Computed values

MgPd6Ga8, (10-11) film, about 12 Å thick (on the ordered crystal's own axes) / PBEsol / calculated band gap E_g: 0.0 eV
Zr4CoPd (P4/mcc), (101) surface, 8.3 Å film / HSE06 / calculated band gap E_g: 0.0 eV
Zr5Ru4Ni (P4/mmm), (110) surface, 4.5 Å film / r²SCAN+rVV10 / calculated band gap E_g: 0.0 eV
BaTeSe2 (C2/c), (001) surface, 7.2 Å film / HSE12 / calculated band gap E_g: 1.5 eV
GaBr2, film with its surfaces parallel to the (001) planes, thickness ≈ 10 Å / LDA / calculated band gap E_g: 2.8 eV
MnP-type ZrTe / HSE06 / calculated band gap E_g: 0.0 eV
Y6AuSe5 (C2/m) / SOGGA / calculated band gap E_g: 0.0 eV
NbMo3S8 (No. 8), two-dimensional (2D) nanosheet, 1 ML / HSE06+D3(BJ) / calculated band gap E_g: 0.0 eV
Ca2SnTe3 (P-3m1), (10-10) surface, 11.6 Å film / MS1 / calculated band gap E_g: 1.0 eV
Sr2CuGaO3S (P4/nmm), (100) surface, 3.8 Å film / r2SCAN / calculated band gap E_g: 0.0 eV [experimental value: bulk Sr2CuGaO3S (P4/nmm): band gap = 2.43 eV (powder, diffuse reflectance)]
BaMgO2 (No. 62), (001) surface, 6.0 Å thick layer / r2SCAN / calculated band gap E_g: 3.1 eV
Pt5PdGe2Si (No. 38), (010) surface, 22.8 Å thick layer / HSE06 / calculated band gap E_g: 0.0 eV